{"compound": "As2S7", "space_group": "Imm2", "method": "r²SCAN+rVV10", "ΔEf [eV per atom]": -0.04}
{"compound": "Tc3Si", "space_group": "Fm-3m", "method": "r²SCAN", "max. atomic moment [Bohr magnetons]": 1.00, "saturation magnetization [T]": 0.00, "absolute value of the spin polarization at EF [%]": 0.00, "energy of the lowest non-ferromagnetic order relative to the ferromagnetic state [meV per magnetic atom]": -23}
{"compound": "Bi1 Ru4 Sc1 Ti2", "space_group": "I4/mmm", "method": "PBEsol", "computed band gap Eg [eV]": 0.00}
{"compound": "tungsten silicide", "space_group": "Fddd", "method": "r²SCAN", "area-weighted mean surface energy from the Wulff construction [J m-2]": 2.32, "fraction of the Wulff shape covered by the predominant {hkl} family [%]": 26, "flatness of the Wulff polyhedron": 1.01, "degree of elongation of the equilibrium particle shape": 1.06, "Wadell sphericity of the Wulff polyhedron": 0.96, "E_form (5 nm NP) [eV per atom]": -0.044}
{"compound": "Ag1 C32 Co8 Li7 O32", "space_group": "R3m", "method": "r²SCAN", "decomposition energy ΔEd (compound minus competing phases) [meV atom⁻¹]": 348}
{"compound": "Al6 Mg1 O10", "space_group": "Cm", "method": "a hybrid's calculation of manganese's light (HSE06 ΔSCF on r²SCAN+U's structure, scaled to measurement)", "luminescence energy of divalent manganese [eV]": 2.31}
{"compound": "Ce1 O6 Ti2", "space_group": "C2/m", "method": "PBE0", "computed smallest direct gap [eV]": 4.71, "density [g/cm³]": 4.99, "decomposition energy ΔEd (compound minus competing phases) [meV atom⁻¹]": 2, "lab value": "band gap = 2.7 eV"}
{"compound": "B1 C7", "space_group": "P6_3/mmc", "method": "r²SCAN+D4", "G [GPa]": 105, "Young's modulus (Y) [GPa]": 258}
{"compound": "Li3WCu3P4", "space_group": "P-43m", "method": "HSE06", "computed band gap Eg [eV]": 1.76}
{"compound": "In1 N2 Ti3", "space_group": "P6_3/mmc", "method": "r²SCAN", "ΔEf [eV per atom]": -1.45}
{"compound": "fergusonite yttrium orthoniobate", "method": "PBEsol", "ΔEf [eV per atom]": -3.25}
{"compound": "Cr1 Pb26 Se27", "space_group": "I4/mmm", "method": "r²SCAN", "bulk modulus B [GPa]": 50}
{"compound": "B2 O6 S1", "space_group": "C2", "method": "HSE06", "computed smallest direct gap [eV]": 8.71}
{"compound": "C19 Hf26 Mo4 N13 Nb2", "space_group": "P4/mmm", "method": "r²SCAN", "ΔEf [eV per atom]": -1.31}
{"compound": "Ca1 Cs1 Ge1 Te3", "space_group": "P-31m", "method": "r²SCAN+rVV10", "average volume per atom [Å3/atom]": 39.9}
{"compound": "scandium orthoarsenate", "space_group": "P2_1/c", "method": "r²SCAN+rVV10", "conduction-band effective mass [m0]": 0.57}
{"compound": "Ba3 O4", "space_group": "I4/mmm", "method": "HSE06", "computed band gap Eg [eV]": 2.72}
{"compound": "Ge3 S2 Se1", "space_group": "Pnma", "method": "r²SCAN+rVV10", "density of states at the Fermi level [per eV per atom]": 0.007}
{"compound": "Ag2 Hf1 O9 Si3", "space_group": "P6_3/m", "method": "HSE06", "computed band gap Eg [eV]": 4.20}
{"compound": "Ni7GaO12", "space_group": "R3", "system": "(0001) surface, slab: large", "method": "RPBE", "E_ads of OH (RPBE) [eV]": 0.18, "E_ads of OOH (RPBE) [eV]": 3.65, "RPBE adsorption energy difference (OH minus OOH) [eV]": -3.47}
{"compound": "C3 Ga1 N1 Si3", "space_group": "Pmm2", "method": "r²SCAN", "magnetic moment [μB per atom]": 0.00}
{"compound": "Ho3 Li4 Sc1 Te8", "space_group": "P3m1", "method": "r²SCAN+rVV10", "G [GPa]": 10, "Young's modulus (Y) [GPa]": 27}
{"compound": "Cs3 S3 Ti1", "space_group": "C2/m", "method": "r²SCAN", "density [g/cm³]": 3.60, "decomposition energy ΔEd (compound minus competing phases) [meV atom⁻¹]": -7, "cohesive energy of the solid [eV per atom]": 3.75}
{"compound": "O9 Sr8", "space_group": "C2/c", "method": "r²SCAN", "G [GPa]": 56, "Young's modulus (Y) [GPa]": 140}